First-principles data

| formula | symmetry | case | method | remark | calculated bandgap [eV] | experiment |
|---|---|---|---|---|---|---|
| WMoGe2Si2 | Cm | - | r²SCAN | - | 0.00 | - |
| Ge2BiSbTe5 | Cm | - | mBJ | doubtful: the gap is so narrow that the bands may be crossed or inverted | 0.14 | - |
| tetragonal rutile SnO2 | - | (001) facet, thickness t = 4.8 Å | vdW-DF-cx | - | 0.21 | bulk SnO2 (P42/mnm): band gap = 3.5 eV (approximate) |
| zinc-blende InP | F-43m | - | PBE | - | 0.48 | band gap = 1.35 eV (300 K) |
| NbAl3 | - | thin film exposing the (100) face, t ≈ 8 Å, outermost Al atoms replaced with Ga | PBEsol | - | 0.00 | - |
| Al2AsP | Pmc21 | - | HSE06@PBE | - | 2.36 | - |
| PdNiGeSi | Pmn21 | (010) facet, thickness t = 11.1 Å | PBE | - | 0.00 | - |
| TaNbP4 | Cm | (010) facet, thickness t = 9.7 Å | HSE06 | - | 0.00 | - |
| Al2O3 | R-3 | (11-20) facet, thickness t = 7.2 Å | PBEsol | - | 3.59 | bulk Al2O3 (α (sapphire), R-3c): band gap = 8.8 eV |
| ZrTiO4 | C2/m | (001) facet, thickness t = 6.5 Å | AM05 | - | 3.54 | bulk ZrTiO4 (alloy, Pbcn): band gap = 3.65 eV (diffuse reflectance at room temperature) |
| Ga4TeSeS2 | - | 2D form | r²SCAN | - | 1.83 | - |
| Cd3S2Te | P-3m1 | (11-20) surface, 4.0 Å film | rev-vdW-DF2 | - | 1.98 | - |
| PbTe | Fm-3m | - | LDA | - | 0.57 | band gap = 0.31 eV (cubic, 298 K) |
| In3Ga2AlP6 | Pm | - | GW (G0W0@PBE) | - | 1.58 | - |
| In2SeS | P-3m1 | - | PBEsol+D3 | - | 0.42 | - |
| R8 Si | R-3 | (11-20) surface, 11.7 Å film, hydrogen-capped | LDA | - | 0.59 | bulk Si (diamond, Fd-3m): band gap = 1.11 eV (298 K) |
| wurtzite CdSe | P63mc | (10-10) facet, thickness t = 7.5 Å | HSE06@PBE | - | 2.10 | bulk CdSe (hexagonal, P63mc): band gap = 1.75 eV (293 K) |
| alpha-SnO | P4/nmm | sheet, 3 layers | rev-vdW-DF2 | - | 0.71 | SnO (P4/nmm): optical gap = 4.2 eV (nanostructure, 1 layer, electron energy-loss onset) |
| CdHgSTe | P3m1 | (11-20) facet, thickness t = 4.4 Å | HSE06 | - | 2.67 | - |
| tetragonal MoO2 | - | (001) facet, thickness t = 8.0 Å | PBE | - | 0.00 | - |
| hexagonal CdTe | - | - | PBE0@PBE | - | 1.99 | CdTe (wurtzite, P63mc): band gap = 1.53 eV (nanostructure, micro-photoluminescence) |
| MoSeTe | P63mc | 2D form, 2-layer stack | PBE+D3(BJ) | - | 0.74 | - |
| GeSb2Te4 | R3m | 2D form, 2-layer stack | HSE06 | doubtful: the gap is so narrow that the bands may be crossed or inverted | 0.07 | - |
| Cs2NaSbCl6 | P4/mmm | - | PBEsol | - | 1.05 | - |
| reidite (ZrSiO4) | I41/a | (101) facet, thickness t = 12.9 Å | optB86b-vdW | - | 3.54 | bulk ZrSiO4 (phase not stated): band gap = 6.5 eV |
| Zn2SSe | P3m1 | (11-20) facet, thickness t = 3.9 Å | HSE06@PBE | - | 4.02 | - |
| NiCu3 | C2/m | - | r²SCAN | - | 0.00 | Cu0.75Ni0.25 (alloy, Fm-3m): band gap = 0 eV (metallic, no gap) |
| baddeleyite TiO2 | - | (001) facet, thickness t = 7.5 Å | r²SCAN | - | 3.31 | bulk TiO2 (phase not stated): band gap = 3.0 eV (bulk) |
| WMo | C2/m | - | r2SCAN+SOC | - | 0.00 | - |
| GeSiO4 | C2221 | (110) facet, thickness t = 15.0 Å | HSE06@PBE | - | 6.16 | - |
| HfTiC2 | P4/mmm | (110) facet, thickness t = 8.9 Å | r²SCAN | - | 0.00 | - |
| ZrPtSb2Br2 | Pm | - | r2SCAN+rVV10 | - | 0.00 | - |